According to r²SCAN, Mg2SnGeN4 [Pc] has a mean electronic relative permittivity of 5.068 and a long-wavelength refractive index (mean over directions) of 2.251.
At the GGA-PBE level, cubic Li<sub>2</sub>O [#225] shows a mean electronic relative permittivity of 2.924, a long-wavelength refractive index (mean over directions) of 1.710 and a birefringence (extraordinary less ordinary index) of 0.000. In experiments on it, the electronic permittivity is 2.68 (infrared reflectivity) and the refractive index is 1.644 (at 589.3 nm, 293 K).
At the GGA-PBEsol level, triclinic Ge<sub>2</sub>TiSiN<sub>4</sub>O<sub>2</sub> [#1] shows a mean electronic relative permittivity of 4.387.
At the GGA-PBEsol level, AlBP2 [P-4m2] (remark: doubtful) shows a mean electronic relative permittivity of 10.23 and a long-wavelength refractive index (mean over directions) of 3.198.
According to GGA-PBE, rhombohedral ZnCdC<sub>2</sub>O<sub>6</sub> [#148] has a mean electronic relative permittivity of 3.378, a long-wavelength refractive index (mean over directions) of 1.838 and a birefringence (extraordinary less ordinary index) of -0.254.
According to GGA-PBE, rhombohedral MgZrO<sub>3</sub> [#148] has a mean electronic relative permittivity of 4.102, a long-wavelength refractive index (mean over directions) of 2.025 and a birefringence (extraordinary less ordinary index) of -0.178.
According to GGA-PBEsol, orthorhombic Mg<sub>3</sub>ZnS<sub>2</sub>O<sub>2</sub> [#65] has a mean electronic relative permittivity of 5.195 and a long-wavelength refractive index (mean over directions) of 2.279.
According to GGA-PBEsol, GeSiC2 [P3m1] has a mean electronic relative permittivity of 7.581, a long-wavelength refractive index (mean over directions) of 2.753 and a birefringence (extraordinary less ordinary index) of 0.083.
According to GGA-PBEsol, monoclinic KLiTa<sub>2</sub>O<sub>6</sub> [#5] has a mean electronic relative permittivity of 3.751 and a long-wavelength refractive index (mean over directions) of 1.937.
According to LDA, zinc-blende BP [#216] has a mean electronic relative permittivity of 9.161, a long-wavelength refractive index (mean over directions) of 3.027 and a birefringence (extraordinary less ordinary index) of 0.000. In the lab, BP (F-43m) shows an electronic permittivity of 8.2 (zinc-blende) and a refractive index of 3.34 (at 458 nm, 298 K, Brewster angle).
According to GGA-PBE, monoclinic MgCdSn<sub>2</sub>O<sub>6</sub> [#8] (remark: doubtful) has a mean electronic relative permittivity of 4.307 and a long-wavelength refractive index (mean over directions) of 2.075.
At the r²SCAN level, w-BN shows a mean electronic relative permittivity of 4.460, a long-wavelength refractive index (mean over directions) of 2.112 and a birefringence (extraordinary less ordinary index) of 0.035. In experiments on BN (cubic (zincblende), F-43m), the refractive index is 2.117 (at 589 nm, 300 K). In experiments on BN (hexagonal layered (hBN), P63/mmc), the size of the birefringence is 0.9 (single crystal, at 250 nm, optically negative, imaging spectroscopic ellipsometry). In experiments on BN (zincblende, F-43m), the electronic permittivity is 4.46 (300 K).
At the GGA-PBE level, cubic B<sub>4</sub>P<sub>3</sub>N [#215] (remark: doubtful) shows a mean electronic relative permittivity of 9.013 and a long-wavelength refractive index (mean over directions) of 3.002.
According to GGA-PBE, triclinic Y<sub>2</sub>Ga<sub>2</sub>AlInN<sub>6</sub> [#1] has a mean electronic relative permittivity of 6.258.
According to GGA-PBE, trigonal ScCu<sub>2</sub>InO<sub>4</sub> [#164] (remark: doubtful) has a mean electronic relative permittivity of 5.643.
According to GGA-PBE, orthorhombic In<sub>2</sub>GaP<sub>3</sub> [#36] (remark: doubtful) has a mean electronic relative permittivity of 11.15 and a long-wavelength refractive index (mean over directions) of 3.339.